Compound	Symmetry	Case	Theory	Remark	Volume [Å³/atom]	expt.
Se0.75Fe0.25O2	P4_2/mbc	random solid solution	r2SCAN+rVV10	The cell didn't keep the structure that is given, since its atoms moved up to 1.6 Å from their sites, the atoms of one kind of site moved 0.96 Å together and it was strained by 8%, so its values are those of a distorted form	14.3	-
Lu2Ta2O7	Fd-3m	-	r2SCAN	-	11.9	-
antiperovskite Cr3AsN	-	-	r2SCAN	-	11.9	volume = 11.59 Å³/atom (diffraction)
AgTaO3	R-3c	-	r2SCAN	-	12.1	AgTaO3 (R3c): volume = 12.10 Å³/atom (diffraction)
IrF4	P21/c	-	r2SCAN+rVV10	-	12.0	-
Pb0.629Cd0.371Te	Fm-3m	random solid solution	r2SCAN+rVV10	The semilocal gap was 0.11 eV narrower at other k-points than at the end members' valleys, so the gap is too wide by about that	31.6	-
NiSe2	P-3m1	-	r2SCAN+rVV10	-	18.0	NiSe2 (Pa-3): volume = 17.65 Å³/atom (diffraction)
AgCuAl2O4	P-6m2	-	r2SCAN	-	10.5	-
B0.938Mo0.062P	F-43m	random solid solution	r2SCAN	-	12.2	-
BeTe0.369Se0.631	F-43m	random alloy	r2SCAN	-	19.1	-
Mo0.875Cr0.125Te2	P6_3/mmc	random solid solution	r2SCAN+rVV10	-	25.8	-
Cd0.125Zn0.875GeAs2	I-42d	random solid solution	r2SCAN+rVV10	-	22.6	-
LaLu0.25Rh0.75O3	Pnma	random solid solution	r2SCAN	-	13.0	-
ZrRu3C	Pm-3m	-	r2SCAN	-	13.5	-
Cd0.75Mn0.25Se	F-43m	random solid solution	r2SCAN+rVV10	-	27.5	-
Co0.5Ni1.5MnSn	Fm-3m	random alloy	r2SCAN	-	13.6	-